Computed values

compound, space group, case, theory, remark, result, experiment
TaWAl4, "P4/mmm, tetragonal", -, PET-MAD-S 1.6 (machine-learned potential), doubtful: the cell is unstable against strain in DFT, elastic constant C11 141.8 GPa; elastic constant C12 217.3 GPa; elastic constant C13 79.52 GPa; elastic constant C33 253.4 GPa; elastic constant C44 154.1 GPa, -
NbGe3, "I4/mmm, tetragonal", -, PET-OMat-S (machine-learned potential), doubtful: the cell is unstable against strain in DFT, elastic constant C11 72.75 GPa; elastic constant C12 149.2 GPa; elastic constant C13 59.98 GPa; elastic constant C33 142.5 GPa; elastic constant C44 -25.95 GPa, -
HfTiSi, "F-43m, cubic", -, PET-OMat-S (machine-learned potential), doubtful: the cell is unstable against strain in DFT, elastic constant C11 55.22 GPa; elastic constant C12 93.09 GPa; elastic constant C44 -30.70 GPa, -
HfNbC, R3m, -, PET-MAD-S 1.6 (machine-learned potential), -, elastic constant C11 292.7 GPa; elastic constant C12 97.68 GPa; elastic constant C13 90.64 GPa; elastic constant C33 290.0 GPa; elastic constant C44 -25.88 GPa, -
CaCAs2, R-3m, -, SevenNet-l3i5 (machine-learned potential), doubtful: it relaxed to a cell whose proportions differ from the given one's by over 8%, elastic constant C11 33.54 GPa; elastic constant C12 24.26 GPa; elastic constant C13 30.08 GPa; elastic constant C33 64.17 GPa; elastic constant C44 -0.85 GPa, -
NaAs3, "R-3m, rhombohedral", -, GGA-PBEsol, doubtful: the cell is unstable against strain in DFT, elastic constant C11 3.83 GPa; elastic constant C12 29.46 GPa; elastic constant C13 11.03 GPa; elastic constant C33 24.08 GPa; elastic constant C44 1.50 GPa, -
fcc strontium, -, -, vdW-DF2, -, elastic constant C11 18.04 GPa; elastic constant C12 19.48 GPa; elastic constant C44 15.78 GPa, "C11 = 14.7 GPa (single crystal, 298 K), C12 = 12.04 GPa (from measured phonon spectra), C44 = 9.9 GPa (from measured phonon spectra)"
purple plague (gold dialuminide), "Fm-3m, cubic", -, EAM (force field), -, elastic constant C11 48.80 GPa; elastic constant C12 72.59 GPa; elastic constant C44 -35.83 GPa, -
BN, P-6m2, -3% biaxial strain in the (0001) plane, rev-vdW-DF2, -, elastic constant C11 1069 GPa; elastic constant C12 330.0 GPa; elastic constant C13 17.41 GPa; elastic constant C33 37.30 GPa; elastic constant C44 -13.08 GPa, -